Computed values

GdIBrCl in C2/m / r2SCAN+rVV10 / exfoliation energy: 15.4 meV/Å²
Ba2BeBi2 in Ibam / HSE06 / calculated band gap: 0.77 eV
LaZrN2 in I41/amd / r²SCAN / formation energy: -1.59 eV per atom
WOs3B4 in P-6m2 / r²SCAN / density: 15.73 g/cm³ / cohesive energy: 7.38 eV/atom / states at Fermi level: 0.241 per eV per atom
BaPbP in P4/nmm / r²SCAN / formation energy: -0.85 eV per atom
Cu3Zn-covered Cu(111) at P = 10000 Pa and T = 100 °C / our DFT code (PBE) / lowest exchange energy with the second layer: 0.15 eV / barrier of O + H: 1.11 eV / log10 of the cleaning time in seconds: 1.09
2H-tantalum disulfide in P63/mmc / r2SCAN+rVV10 / formation energy: -1.21 eV per atom; vs observed: formation enthalpy -354 kJ/mol, or -1.223 eV/atom (powder, Kubaschewski's thermochemical tables)
Ni3Pd2Sb6 in P-3m1 / r²SCAN / density: 8.69 g/cm³ / cohesive energy: 3.68 eV/atom / states at Fermi level: 0.424 per eV per atom
Ga-doped Si (10^17.15 cm⁻³) grown at 600 °C / VASP (PBEsol with hybrid band edges) / log10 of the holes per cm³: 17.12
AuCu3-type TmIn3 / r²SCAN / formation energy: -0.48 eV per atom
Si: the Si(001) surface with 1 Sb, 1 Si and 3 H added, structure 2c6929 / r²SCAN / energy from the start: -2.27 eV
Ag2PtF6 in P-3 / r²SCAN / volume: 13.5 Å³ per atom
Nb2CS2 in R-3m / r2SCAN+rVV10 / volume: 15.9 Å³ per atom; vs observed: volume 15.76 Å³/atom (diffraction)
NaHf4IrBi2 in I4/mcm, (110) slab / r²SCAN / surface energy: 0.28 J/m²
strontium peroxide (SrO2) in I4/mmm, compare: structure / LDA against the same structure / energy in LDA above the lower structure in its try's report: 16 meV per atom
Ti2Cd3 in P-3m1, face: (0 0 1) / a learned potential, on slabs that it relaxed and DFT didn't / mean surface energy of the equilibrium shape, from slabs that a learned potential relaxed and DFT didn't: 1.09 J/m² / share of the equilibrium shape on its main form of face, from slabs that a learned potential relaxed and DFT didn't: 34 % / flatness of the equilibrium shape, from slabs that a learned potential relaxed and DFT didn't: 1.28 / elongation of the equilibrium shape, from slabs that a learned potential relaxed and DFT didn't: 1 / sphericity of the equilibrium shape, from slabs that a learned potential relaxed and DFT didn't: 0.91 / share of the equilibrium shape on {001}, from slabs that a learned potential relaxed and DFT didn't: 34 %
KBa4Au5 in Cmcm / PBE / volume: 34.2 Å³ per atom
BaNiGa in Pnma / r²SCAN / density: 5.71 g/cm³ / energy above competing phases: -10 meV/atom / cohesive energy: 3.56 eV/atom / states at Fermi level: 0.49 per eV per atom
HgCd2Cl6 in C2/m, (001) slab, against: Si / HSE06, with the vacuum from r2SCAN+rVV10 / ionisation energy by HSE06: 8.53 eV / electron affinity by HSE06: 4.61 eV
BeGaAsI in P-3m1, (0001) surface / HSE06, with the vacuum from r2SCAN+rVV10 / ionisation energy by HSE06: 3.33 eV / electron affinity by HSE06 at the most stable face: 2.13 eV
BaSrIrAg in Pmmn / PBE / density: 7.02 g/cm³ / cohesive energy: 3.48 eV/atom / states at Fermi level: 0.45 per eV per atom
CuSb2Se4 in P3m1 / PBE / calculated band gap: 0.00 eV
Ti2NbMoCu2 in Pmma / r²SCAN / volume: 14.9 Å³ per atom
Cu with 0.42% Zr, 30 nm grains and Σ5(310) boundaries / our DFT code (PBE) with saddles / activation energy of the metal in the covered boundary: 1.35 eV / solute left in the grains: 0.037 at% / segregation energy: -1.63 eV / log10 of the lifetime in hours: 6.25